First-principles data

1. WMo₃N₄ [P3̄m1, trigonal]: PET-MAD-S 1.6 (machine-learned potential) elastic stiffness constant C44 165.1 GPa
2. Mg2SnSiN4 [I-4]: MACE-MPA-0 (machine-learned potential) elastic stiffness constant C44 113.9 GPa
3. ScInO₃ [R32, rhombohedral]: r2SCAN elastic stiffness constant C44 75.75 GPa, ν (Hill average) 0.319, longitudinal wave speed cL in a polycrystal 7.104 km s⁻¹, polycrystalline transverse sound velocity 3.660 km s⁻¹, Debye temperature from elastic constants 529.4 K
4. HfTi₂N₃ [P3̄m1, trigonal]: PET-MAD-S 1.6 (machine-learned potential) elastic stiffness constant C44 183.7 GPa, ν (Hill average) 0.239, longitudinal wave speed cL in a polycrystal 7.139 km s⁻¹, polycrystalline transverse sound velocity 4.181 km s⁻¹, Debye temperature from elastic constants 634.6 K
5. NbZrCN [P3m1, trigonal]: SevenNet-l3i5 (machine-learned potential) elastic stiffness constant C44 142.5 GPa
6. In₄AlAs₅ [R3m, rhombohedral]: PBEsol elastic stiffness constant C44 24.82 GPa
7. Fe₅Co₄Pt [P4/mmm, tetragonal]: EAM (force field) (remark: doubtful: it relaxed to a cell whose proportions differ from the given one's by over 8%) elastic stiffness constant C44 128.0 GPa, ν (Hill average) 0.339
8. gray As: r2SCAN+D3(BJ) elastic stiffness constant C44 42.77 GPa, ν (Hill average) 0.207; vs expt.: C44 = 22.5 GPa (trigonal, single crystal, 298 K)
9. HgZnSeTe [R3m, rhombohedral]: PET-OMAD-S (machine-learned potential) elastic stiffness constant C44 15.61 GPa
10. chalcopyrite MgSiAs₂ [I4̄2d, tetragonal]: r2SCAN elastic stiffness constant C44 47.83 GPa, ν (Hill average) 0.289, longitudinal wave speed cL in a polycrystal 5.530 km s⁻¹, polycrystalline transverse sound velocity 3.014 km s⁻¹, Debye temperature from elastic constants 350.0 K
11. Mo3Mn3Pt2 [P-6m2]: MACE-MPA-0 (machine-learned potential) elastic stiffness constant C44 68.45 GPa, ν (Hill average) 0.307
12. Ba₂HF₃ [R3m, rhombohedral]: PET-MAD-S 1.6 (machine-learned potential) elastic stiffness constant C44 25.40 GPa, ν (Hill average) 0.276, longitudinal wave speed cL in a polycrystal 4.356 km s⁻¹, polycrystalline transverse sound velocity 2.423 km s⁻¹, Debye temperature from elastic constants 296.6 K
13. YSc2InN4 [I-4m2]: PET-OMat-S (machine-learned potential) elastic stiffness constant C44 124.9 GPa, ν (Hill average) 0.225, longitudinal wave speed cL in a polycrystal 7.461 km s⁻¹, polycrystalline transverse sound velocity 4.445 km s⁻¹, Debye temperature from elastic constants 626.9 K
14. Co [Fm-3m]: r2SCAN elastic stiffness constant C44 171.6 GPa, maximum spin magnetic moment on a single atom 1.939 Bohr magnetons, ν (Hill average) 0.284, longitudinal wave speed cL in a polycrystal 6.317 km s⁻¹, polycrystalline transverse sound velocity 3.469 km s⁻¹, Debye temperature from elastic constants 520.5 K; vs expt.: C44 = 92 GPa (298 K), Poisson's ratio = 0.337 (β (fcc), 298 K), Debye temperature = 410 K (cubic); Co (P63/mmc): longitudinal speed of sound = 5.73 km/s (polycrystal), transverse speed of sound = 3000 m/s; Co (cubic close-packed (fcc), nanocrystalline, Fm-3m): ordered moment = 1.8 μB (film, 21.6 nm, for Co, 300 K, SQUID magnetometry)
15. BiSbSeTe2 [R3m]: SevenNet-l3i5+D3(BJ) (machine-learned potential) elastic stiffness constant C44 22.79 GPa, ν (Hill average) 0.302
16. PtBi2 [I4/mmm]: PET-MAD-S 1.6 (machine-learned potential) elastic stiffness constant C44 2.40 GPa, ν (Hill average) 0.442, longitudinal wave speed cL in a polycrystal 1.942 km s⁻¹, polycrystalline transverse sound velocity 0.626 km s⁻¹, Debye temperature from elastic constants 71.98 K; vs expt.: PtBi2 (cubic beta phase, Pa-3): Debye temperature = 199 K (single crystal, calorimetric, relaxation calorimetry)
17. HfZrN₂ [P6̄m2, hexagonal]: MACE-MPA-0 (machine-learned potential) elastic stiffness constant C44 126.8 GPa, ν (Hill average) 0.248
18. ScPdZnAl [F4̄3m, cubic]: PBE elastic stiffness constant C44 57.55 GPa, ν (Hill average) 0.358, longitudinal wave speed cL in a polycrystal 4.987 km s⁻¹, polycrystalline transverse sound velocity 2.344 km s⁻¹, Debye temperature from elastic constants 309.6 K
19. InBP₂ [R3m, rhombohedral]: MACE-MPA-0 (machine-learned potential) elastic stiffness constant C44 23.90 GPa
20. FeCoNi [P3m1, trigonal]: PET-OMat-S (machine-learned potential) elastic stiffness constant C44 61.67 GPa, ν (Hill average) 0.347, longitudinal wave speed cL in a polycrystal 5.630 km s⁻¹, polycrystalline transverse sound velocity 2.727 km s⁻¹, Debye temperature from elastic constants 407.9 K; vs expt.: FeCoNi (alloy, Fm-3m): Poisson's ratio = 0.34 (isotropic average from single-crystal sound velocities)
21. LiInTe₂ [P3m1, trigonal]: PET-OMat-S (machine-learned potential) elastic stiffness constant C44 6.10 GPa, ν (Hill average) 0.313, longitudinal wave speed cL in a polycrystal 2.661 km s⁻¹, polycrystalline transverse sound velocity 1.388 km s⁻¹, Debye temperature from elastic constants 142.6 K
22. Ga₂Al₂As₃Sb [R3m, rhombohedral]: PBE elastic stiffness constant C44 32.06 GPa, ν (Hill average) 0.283, HV (empirical estimate) 4.410 GPa, longitudinal wave speed cL in a polycrystal 4.667 km s⁻¹, polycrystalline transverse sound velocity 2.568 km s⁻¹, Debye temperature from elastic constants 290.2 K
23. Hg₃Zn₃Se₅Te [P3m1, trigonal]: SevenNet-l3i5 (machine-learned potential) elastic stiffness constant C44 9.65 GPa, ν (Hill average) 0.370
24. CuGaAl [F4̄3m, cubic]: PBEsol elastic stiffness constant C44 57.43 GPa, ν (Hill average) 0.297, longitudinal wave speed cL in a polycrystal 5.374 km s⁻¹, polycrystalline transverse sound velocity 2.889 km s⁻¹, Debye temperature from elastic constants 383.6 K